Computed values

Q: What does PET-OMAD-S (machine-learned potential) give for zinc-blende cadmium(II) telluride (+3% biaxial strain in the (001) plane) (remark: without LO-TO splitting)?
A: The highest zone-center phonon is 140 cm-1.
In experiments on unstrained CdTe (F-43m), the highest zone-centre phonon is 141 cm⁻¹ (Raman scattering).

Q: What does LDA give for GaAl2P3 (P3m1)?
A: The formation energy is -0.54 eV/atom.

Task: estimate the PBEsol result for HfS (P-6m2) (on the lattice of TiS).
Answer: density of states within about 0.2 eV of the Fermi level 0.085 states/eV per atom

Task: estimate the PBEsol result for NaNCO (R3m) (+1.5% biaxial strain in the (0001) plane, other dimensions held).
Answer: hole mass (harmonic mean over directions) 2.533 m_e, energy relative to the unstrained cell 0.529 meV/atom and mean in-plane stress, positive in tension 0.666 GPa

Q: What does optB88-vdW give for Hf3AlB8 (P6/mmm) (remark: doubtful: it includes the strain energy of another functional's geometry)?
A: The energy of mixing from HfB2 and AlB2 in the P6/mmm structure is 58.89 meV/atom.

Task: estimate the LDA result for rock-salt burnt lime (at 16 GPa) (remark: without LO-TO splitting).
Answer: highest zone-center phonon 365 cm-1
When CaO (Fm-3m) at ambient pressure is measured, the highest zone-centre phonon is 295 cm⁻¹ (infrared dielectric response).

Task: estimate the HSE06@PBE result for zinc-blende ZnS (+4.5% shear strain between [001] and [110]).
Answer: computed smallest direct gap 3.256 eV
Measurements on unstrained ZnS (sphalerite, F-43m) find a band gap of 3.6 eV (at Γ).

Q: What does LDA give for YAlN2 (P3m1) (+2% biaxial strain in the (0001) plane)?
A: The volume is 14.0 Å³/atom.

Q: What does GW (G0W0 from PBE) give for antifluorite dilithium selenide?
A: The computed smallest direct gap is 5.107 eV.

Q: What does PBEsol give for Y4P3S (Pm-3m)?
A: The density of states within about 0.4 eV of the Fermi level is 0.202 states/eV per atom, the shear modulus (Hill average) is 64.86 GPa, the Young's modulus (Hill average) is 158.8 GPa, the highest zone-centre vibration of the computed cell is 298.2 cm⁻¹, the energy of mixing from YS and YP in the Fm-3m structure is -59.43 meV/atom and the Poisson's ratio (Hill average) is 0.224.

Task: estimate the PBEsol result for villiaumite (sodium fluoride).
Answer: bulk modulus 50 GPa
Experiment gives it a bulk modulus of 46.5 GPa (rocksalt, 293 K).

Q: What does LDA give for hcp elemental magnesium (at 0.5 GPa) (remark: without LO-TO splitting)?
A: The highest zone-center phonon is 264 cm-1.
In the lab, Mg (hcp, P63/mmc) at ambient pressure shows a highest zone-centre phonon of 7.23 THz (290 K, Γ3+ mode, from force-constant fit to measured phonon data).

Q: What does PBE give for PbGeO4 (I41md)?
A: The computed band gap is 0.00 eV.

Task: estimate the LDA result for L21 HfPd2Al.
Answer: density of states within about 0.2 eV of the Fermi level 0.582 states/eV per atom and mean Fermi velocity 4.643 10⁵ m/s

Task: estimate the WC result for AlBAs2 (P-4m2) (+1% biaxial strain in the (001) plane).
Answer: electron effective mass 0.50 m_e

Q: What does PBEsol give for BAlN2 (R3m) (remark: without LO-TO splitting)?
A: The highest zone-center phonon is 1022 cm-1.